First-principles data

Calculations on willemite-II Si3N4 (space group I-43d) with PBE yield a lattice constant a of 6.508 Å. With PBE, we obtain for a Ge_P center in tetragonal ordered AlP0.5As0.5 (space group P-4m2) (substituted fraction x = 1/8) (remark: doubtful) a substitution energy of 2.2 eV. With PBE+D3(BJ), we obtain for a Br_Se center (site 4 of 4) in trigonal Pt3S2Se4 (space group P3m1) (6.25% Br doping) a lattice constant a of 3.711 Å, a lattice constant c of 14.39 Å, a mean distance from the doped site to its 3 nearest neighbours of 2.616 Å and a change in volume per atom of 1.008 %. Calculations on tetragonal Ba2TiNbO6 (space group P4/mmm) with PBE yield a density of states within about 0.4 eV of the Fermi level of 0.216 states/eV per atom. With PBEsol, we obtain for the (10-11) surface plane of rhombohedral Ag4Al (space group R-3m) (5.0 Å slab) a work function of 4.4 eV. Calculations on monoclinic ferroelectric SnPS3 with LDA yield a calculated widest gap near the Fermi level of 1.680 eV and a calculated gap between filled and empty levels of 1.680 eV. Calculations on cubic Ca2HfGeO6 (space group Fm-3m) with r2SCAN (remark: doubtful) yield a hole mass (harmonic mean over directions) of 1.181 m_e. When bulk Li2CO3 (C2/c) is measured, the optical gap is 7.5 eV (roughly, between 7.1 and 7.6 eV by the onset's assumed shape, at 295 K, by reflection electron energy loss spectroscopy). Calculations on the (001) surface plane of zabuyelite (Li2CO3) (8.7 Å slab) with PBE0@PBE yield a calculated band gap of 7.4 eV. Calculations on a Pd_Si^0 center (next to 3 Ni and 6 Pd) in trigonal PdNiSi (space group P31m) (27-atom cell, chemical potentials of the pure elements) with MACE-MPA-0 (machine-learned potential) yield a formation energy of 1.7 eV. Calculations on the (001) surface plane of orthorhombic MgCuAl2 (space group Cmcm) (3.6 Å slab) with PBE yield a mean distance to the nearest neighbour of 2.548 Å, a distance between the film's outermost nuclei of 2.632 Å and a shortest distance between two atoms of 2.511 Å. With PBEsol, we obtain for the (11-20) surface plane of trigonal MnCoNi (space group P3m1) (4.9 Å slab) (remark: doubtful) a surface energy of 2.7 J/m2. Calculations on an isolated sheet of β-InSe (thickness of 2 layers) with r²SCAN+D3(BJ) yield an ionization potential of 5.9 eV.